Calculations on VSn3Se8 in P-3m1 (-1.5% biaxial strain in the (0001) plane) with PBEsol+DMFT yield a largest lasting moment of a d shell in the paramagnet of 1.312 μB, a largest instantaneous moment of a d shell of 2.107 μB and a mass enhancement of the quasiparticles of 2.103.
With r2SCAN+D3(BJ), we obtain for Ga6AuCa in P4/mmm, #123 a computed band gap of 0.00 eV.
With MACE-MPA-0 (machine-learned potential), we obtain for Pd4Pt3Fe8Mn in P4mm, #99 (on the lattice of MnFe8Co3Pd4) a shear modulus (Hill average) of 89.30 GPa, a Young's modulus (Hill average) of 237.0 GPa, an elastic constant C11 of 312.1 GPa, an elastic constant C12 of 136.1 GPa, an elastic constant C13 of 218.9 GPa and an elastic constant C33 of 319.2 GPa.
Calculations on In2ScS4 in Imma, #74 with SOGGA yield a computed band gap of 0.00 eV.
Calculations on IrTeBr in R3m, #160 with LDA yield a hole mass (harmonic mean over directions) of 0.916 m_e.
With MACE-MPA-0 (machine-learned potential), we obtain for Lu2Cu2SrPbS6 in Amm2 (+1.5% uniaxial strain along [100]) an energy relative to the unstrained cell of 1.291 meV/atom and a uniaxial stress, positive in tension of 1.283 GPa.
Calculations on Fe3TiHfSb2 in R3m, #160 with r2SCAN (remark: doubtful) yield a mean electron mass of 3.06 m_e.
With vdW-DF-cx, we obtain for FeKF6 in R-3, #148 (on the lattice of KOsF6) a hole mass (harmonic mean over directions) of 4.059 m_e and a largest spin moment on one atom of 2.289 μB.
Calculations on Y2AuPt3 in P4mm with PBEsol yield a volume of 19.1 Å³/atom.
With r2SCAN+D3(BJ), we obtain for CS2 in Pbcn, #60 (at 2 GPa) a volume of 22.0 Å³/atom.
Calculations on tetragonal NbYO4 in I41/a, #88 with evGW0@r2SCAN yield a computed smallest direct gap of 6.313 eV. In experiments on NbYO4 (C2/c), the band gap is 4.1 eV (powder, absorption edge and luminescence excitation).
With r2SCAN, we obtain for LiTaSe3 in Pnma (remark: doubtful: it includes the strain energy of another functional's geometry) an energy of formation of -0.85 eV/atom.